AlBAs2 in P-4m2, -1.6% uniaxial strain along [001] by DFT-r2SCAN → mean atomic volume 18 Å^3/atom
KInH2 in Cmcm by DFT (LDA) → mean atomic volume 19 Å^3/atom
TaWMo2N4 (tantalum tungsten molybdenum nitride) in P-3m1, #164, under 6 GPa pressure by DFT-PBEsol → mean atomic volume 10 Å^3/atom
Fe2Sr2OS2Cl2 in I4/mmm, #139, +1% [001] uniaxial strain by DFT-HSE06 → mean atomic volume 20 Å^3/atom
SrCu2Al in P63/mmc by WC → mean atomic volume 21 Å^3/atom
Zn6SnO8 (zinc tin oxide) in Fm-3m, #225 by rigid-ion Morse (force field) → mean atomic volume 10 Å^3/atom
GeSi3O8 in Pmmm, #47 by DFT (LDA) → mean atomic volume 8 Å^3/atom
K2LaYO4 in P2/m by r2SCAN+D3(BJ) → mean atomic volume 17 Å^3/atom
AgHfVO5 in C2/c by DFT-PBEsol → mean atomic volume 15 Å^3/atom
Ca2GeTe2F2 in P-4m2, #115 by LC-ωPBE → mean atomic volume 23 Å^3/atom
Zn3Mg3S2Te3Se in Cm, #8, -1% [010] uniaxial strain by DFT-r2SCAN → mean atomic volume 26 Å^3/atom
In4NP2Sb in P-4m2, #115 by TM → mean atomic volume 24 Å^3/atom
MoRu2Si (molybdenum ruthenium silicide) in P4/mmm, #123 by r2SCAN+SOC → mean atomic volume 13 Å^3/atom
MgBeGe2As4 in I-42m, #121 by BEEF-vdW → mean atomic volume 23 Å^3/atom
MnHfN2 (manganese hafnium nitride) in P3m1, #156 by SCAN+rVV10 (remark: doubtful: a missing or small moment may come from starting with too little spin, or none) → mean atomic volume 11 Å^3/atom
TiMo3N4 (titanium molybdenum nitride) in P-3m1, #164 by MACE-MPA-0 (machine-learned potential) → mean atomic volume 10 Å^3/atom
LuZrN2 (lutetium zirconium nitride) in R-3m, #166 by optB86b-vdW → mean atomic volume 12 Å^3/atom
BeCuAgGeSe4 in I-4 by HISS → mean atomic volume 22 Å^3/atom
ZrBr4 in P2/c by r2SCAN+D3(BJ) → mean atomic volume 33 Å^3/atom
Nb-V-Mn compound Nb2VMn3 in P4/mmm, #123 by DFT-r2SCAN → mean atomic volume 13 Å^3/atom
Sc-Fe-Ga compound ScFeGa5 in P4/mmm, #123 by DFT-PBEsol → mean atomic volume 16 Å^3/atom
rutile tin dioxide in P42/mnm, #136, +1% (100) biaxial strain by DFT-r2SCAN → mean atomic volume 12 Å^3/atom [measured: unstrained SnO2 (P42/mnm): volume 11.91 Å³/atom (diffraction)]
Ta-Pd compound TaPd3 in Fmmm, #69 by PET-OMat-S (machine-learned potential) → mean atomic volume 16 Å^3/atom [measured: TaPd3 (I4/mmm): volume 15.01 Å³/atom (diffraction)]
ZnIn2Te2Se2 in C2 by N12 → mean atomic volume 31 Å^3/atom